First-principles data

When CrCo4Rh4 (Cm) is calculated with DFT (PBEsol) (remark: doubtful), the density of states N(E) averaged over approximately E$_F$ ± 0.4 eV is 1.317 states/eV per atom, the spin polarization near E$_F$ is -24.25 %, the max. atomic spin moment m$_s$ is 1.400 Bohr magnetons and the mixing energy relative to CrRh$_8$ and CrCo$_8$ in the I4/mmm structure is 38.69 meV/atom.
When the (110) surface of ZnGa4Al5 (P2/m) (4.1 Å film) is calculated with DFT-LDA, the WF is 4.32 eV.
In experiments on bulk Mg3N2 (Ia-3), the band gap is 2.8 eV. When the rhombohedral Mg$_3$N$_2$(11$\bar{2}$0) surface (No. 167) (5.4 Å thick film) is calculated with DFT (r2SCAN), the calculated VBM–CBM gap is 0.53 eV.
When the monoclinic KAgInCl$_6$(100) surface (No. 5) (6.9 Å thick film) is calculated with PET-OMAD-S (machine-learned potential), the surface formation energy is 0.12 J/m².
We ran hybrid DFT (HSE06) on the Zn$_{Sb}^{0}$ defect (8-fold site) in tetragonal SrZnSb$_2$ (No. 139) (40-site supercell) and found that its calculated electronic gap between occupied and empty levels is 0.000 eV.
When Zr2SSe3 (Pmn21) is calculated with rev-vdW-DF2, the hole effective mass (harmonic mean over directions) is 0.266 m_0.
We ran PBEsol+SOC on the (100) face of Ni₂NdSb₂ (P4/nmm) (thickness t = 4.4 Å) and found that its surface formation energy is 0.85 J/m².
When the tetragonal MnPd$_2$Ga(100) surface (No. 139) (7.9 Å thick film) is calculated with hybrid DFT (HSE06), the calculated VBM–CBM gap is 0.00 eV.